- CoBr2, sheet, two layers, parallel, Br over Co: rev-vdW-DF2 net magnetic moment 1.0 μB/atom
- Cu2AlInO4 [#156], (1,1) superlattice: LDA (remark: doubtful: the run may have ended in a false, metastable or unconverged electronic or spin state) net magnetic moment 0.1 μB/atom
- CoCu [#164]: PBEsol net magnetic moment 0.8 μB/atom
- CoRhNi2Cu2 [#25], (2,2) superlattice: LDA net magnetic moment 0.5 μB/atom
- Ni6GaGe [P4/mmm], 1 + 1 superlattice: LDA net magnetic moment 0.0 μB/atom
- FeCoPdNi [#47]: PBEsol net magnetic moment 1.4 μB/atom; vs experiment: FeCoPdNi (alloy, Fm-3m): saturation moment per atom 1.453 μB (50 K, isothermal magnetization)
- CdNiS2 [#156]: PBE net magnetic moment 0.3 μB/atom
- Fe2Co2PdPtNi2 [#160], (1,1) superlattice: PBE net magnetic moment 1.4 μB/atom
- FeBr2, sheet, two layers, parallel, Br over a deeper Br: HSE06 net magnetic moment 1.3 μB/atom
- Co [#225]: PW91 net magnetic moment 1.7 μB/atom; vs experiment: saturation moment per atom 1.7 μB (fcc, approximate value)
- TiWV2O8 [#3], (1,1) superlattice: WC net magnetic moment 0.3 μB/atom
- CoPt2Cu3 [#156]: r2SCAN net magnetic moment 0.4 μB/atom